Calculated properties

## LuAlO<sub>3</sub> [R-3c], at the lattice parameters of LaAlO<sub>3</sub>
HSE06+BSE results
refractive index at λ = 589 nm from the Bethe–Salpeter equation: 2.089
experiment: unstrained LuAlO3 (Pnma): refractive index = 1.94 (298 K, Ce-activated)

## B3 AlP, (111) in-plane biaxial strain of +1.5%
HSE06+BSE results
refractive index at λ = 589 nm from the Bethe–Salpeter equation: 3.164
experiment: unstrained AlP (zincblende, F-43m): refractive index = 3 (298 K)

## MgZn<sub>2</sub>SSe<sub>2</sub> [I-4m2]
HSE06+BSE results
refractive index at λ = 589 nm from the Bethe–Salpeter equation: 2.646

## wurtzite-derived ZnSiN<sub>2</sub>, (001) in-plane biaxial strain of -0.5%
HSE06+BSE results
refractive index at λ = 589 nm from the Bethe–Salpeter equation: 2.291
experiment: ZnSiN2 (Pna21): refractive index = 2.205 (film, at 676.4 nm, along c, TE max guided mode, assumed to be n_z)

## AgAlS<sub>2</sub> [P6<sub>3</sub>/mmc]
G0W0+BSE results
refractive index at λ = 589 nm from the Bethe–Salpeter equation: 2.813
experiment: AgAlS2 (chalcopyrite, I-42d): refractive index = 2.3

## K2Cd2F4BrCl [I4mm]
HSE06+BSE results
refractive index at λ = 589 nm from the Bethe–Salpeter equation: 1.737

## GeClI [Pnma]
HSE06+BSE results
refractive index at λ = 589 nm from the Bethe–Salpeter equation: 2.849

## wurtzite MgTe
HSE06+BSE results
refractive index at λ = 589 nm from the Bethe–Salpeter equation: 2.743

## ScGaAl<sub>2</sub>N<sub>4</sub> [P-42m], (001) in-plane biaxial strain of +1%
HSE06+BSE results
refractive index at λ = 589 nm from the Bethe–Salpeter equation: 2.431

## Mg<sub>2</sub>CdTeO<sub>6</sub> [R3]
HSE06+BSE results
refractive index at λ = 589 nm from the Bethe–Salpeter equation: 1.988

## Sn<sub>2</sub>OBr<sub>2</sub> [C2/m]
HSE06+BSE results
refractive index at λ = 589 nm from the Bethe–Salpeter equation: 2.732

## Ba<sub>2</sub>CaB<sub>2</sub>O<sub>6</sub> [R-3m]
HSE06+BSE results
refractive index at λ = 589 nm from the Bethe–Salpeter equation: 1.896

## ordered Al0.5Ga0.5SiO3 [P31m]
HSE06+BSE results
refractive index at λ = 589 nm from the Bethe–Salpeter equation: 1.891

## Rb<sub>2</sub>CaThO<sub>4</sub> [P2/m], (010) in-plane biaxial strain of +3.6%
HSE06+BSE results
refractive index at λ = 589 nm from the Bethe–Salpeter equation: 1.963

## zinc-blende BeSe [F-43m]
HSE06+BSE results
refractive index at λ = 589 nm from the Bethe–Salpeter equation: 2.644

## Ba<sub>2</sub>LuPO<sub>6</sub> [Fm-3m]
HSE06+BSE results
refractive index at λ = 589 nm from the Bethe–Salpeter equation: 2.114

## Ca<sub>3</sub>ZnO<sub>4</sub> [Cmmm], [001] axis strained uniaxially by -1.6%
HSE06+BSE results
refractive index at λ = 589 nm from the Bethe–Salpeter equation: 2.097

## ZnGeO<sub>3</sub> [C2/c]
G0W0+BSE results
refractive index at λ = 589 nm from the Bethe–Salpeter equation: 1.898

## SnGeSi2O8 [Cmm2]
HSE06+BSE results
refractive index at λ = 589 nm from the Bethe–Salpeter equation: 1.916

## ordered Mg<sub>0.5</sub>Zn<sub>0.5</sub>O [Pmn2<sub>1</sub>]
HSE06+BSE results
refractive index at λ = 589 nm from the Bethe–Salpeter equation: 1.919

## ScAlCO [P63mc]
HSE06+BSE results
refractive index at λ = 589 nm from the Bethe–Salpeter equation: 3.018

## ordered Sr<sub>0.5</sub>Ca<sub>0.5</sub>I<sub>2</sub> [P2/m], (100) in-plane biaxial strain of +2%
HSE06+BSE results
refractive index at λ = 589 nm from the Bethe–Salpeter equation: 2.110

## GaAl<sub>2</sub>N<sub>3</sub> [I-4m2]
HSE06+BSE results
refractive index at λ = 589 nm from the Bethe–Salpeter equation: 2.330
experiment: GaAl2N3 (alloy, P63mc): refractive index = 2.174 (film, in the basal plane, prism coupling at 632.8 nm)

## ordered Mg<sub>0.75</sub>Zn<sub>0.25</sub>O [Pmmm]
HSE06+BSE results
refractive index at λ = 589 nm from the Bethe–Salpeter equation: 1.912

## ZrGeO<sub>4</sub> [Cmmm], [100] axis strained uniaxially by -2.25%
HSE06+BSE results
refractive index at λ = 589 nm from the Bethe–Salpeter equation: 2.136

## c-BN, [111] axis strained uniaxially by -0.5%
HSE06+BSE results
refractive index at λ = 589 nm from the Bethe–Salpeter equation: 2.241
experiment: unstrained BN (cubic, F-43m): refractive index = 2.12

## MgO [P6<sub>3</sub>mc], at the lattice parameters of ZnO
HSE06+BSE results
refractive index at λ = 589 nm from the Bethe–Salpeter equation: 1.790
experiment: unstrained MgO (Fm-3m): refractive index = 1.74 (mean index)

## Mg<sub>3</sub>ZnGe<sub>4</sub>O<sub>12</sub> [C2]
G0W0+BSE results
refractive index at λ = 589 nm from the Bethe–Salpeter equation: 1.797

## Sc2GaAlN4 [P3m1]
HSE06+BSE results
refractive index at λ = 589 nm from the Bethe–Salpeter equation: 2.507

## CaAl<sub>2</sub>O<sub>4</sub> [P2<sub>1</sub>/m], [100] axis strained uniaxially by +2.4%
HSE06+BSE results
refractive index at λ = 589 nm from the Bethe–Salpeter equation: 1.850
experiment: unstrained CaAl2O4 (P21/c): refractive index = 1.643 (at 589 nm, single value)

## Li<sub>2</sub>PbGeS<sub>4</sub> [I-42m]
HSE06+BSE results
refractive index at λ = 589 nm from the Bethe–Salpeter equation: 3.139

## Al2S3 [R-3]
HSE06+BSE results
refractive index at λ = 589 nm from the Bethe–Salpeter equation: 2.695